[PBE+U] sodium manganese fluoride (NaMnF₄) [P2₁/c, No. 14]: lattice constant a = 5.865 Å, lattice constant b = 4.996 Å, lattice constant c = 5.895 Å, β of the conventional cell = 108.7 ° [measured: a = 5.736, b = 4.892, c = 5.748 Å (single crystal, single-crystal X-ray diffraction, on the paper's own axes)]
[PBE] scandium indium nitride (Sc₅InN₆) [P2/m, No. 10]: lattice constant a = 5.575 Å, lattice constant b = 3.223 Å, lattice constant c = 7.873 Å, density = 4.973 g/cm³, mean distance to the nearest neighbour = 2.250 Å, β of the conventional cell = 90.29 °
[PBE+U] sodium thallium cobalt oxide (Na₃Tl₂CoO₄) [Pmn2₁, No. 31]: lattice constant a = 7.537 Å, lattice constant b = 8.672 Å, lattice constant c = 5.966 Å
[PBEsol] manganese titanium oxide (Mn₂TiO₄) [Fd-3m, No. 227], under an applied pressure of 10 GPa: lattice constant a = 8.410 Å, density = 4.952 g/cm³, mean distance to the nearest neighbour = 1.912 Å, mean distance from the Mn site to its 6 nearest neighbours = 2.091 Å [measured: Mn2TiO4 (spinel, Fd-3m) at ambient pressure: a = 8.67 Å; Mn2TiO4 (β, cubic spinel, Fd-3m) at ambient pressure: density 4.49 g/cm³ (X-ray density)]
[PBE+D3(BJ)] α-HfNBr, under an applied pressure of 4 GPa: lattice constant a = 3.517 Å, lattice constant b = 4.076 Å, lattice constant c = 8.035 Å, density = 7.855 g/cm³, mean distance to the nearest neighbour = 2.302 Å, shortest distance from Hf to its first shell of neighbours = 2.106 Å [measured: HfNBr (Pmmn): a = 3.561, b = 4.117, c = 8.644 Å (diffraction, on the paper's own axes)]
[PBE] thulium manganese germanide (TmMn₆Ge₆) [P6/mmm, No. 191]: lattice constant a = 5.173 Å, lattice constant c = 8.110 Å [measured: a = 5.207, c = 8.143 Å (diffraction)]
[PBEsol] Cd₆SSe₅ [P3m1, No. 156]: lattice constant a = 4.277 Å, lattice constant c = 20.95 Å, density = 5.511 g/cm³, mean distance to the nearest neighbour = 2.607 Å
[PBEsol] CuInAsCl [I2₁2₁2₁, No. 24], biaxially strained by +3.6% in the (001) plane: lattice constant a = 6.053 Å, lattice constant b = 6.317 Å, lattice constant c = 10.22 Å, density = 4.909 g/cm³, mean distance to the nearest neighbour = 2.434 Å, shortest distance from Cu to its first shell of neighbours = 2.337 Å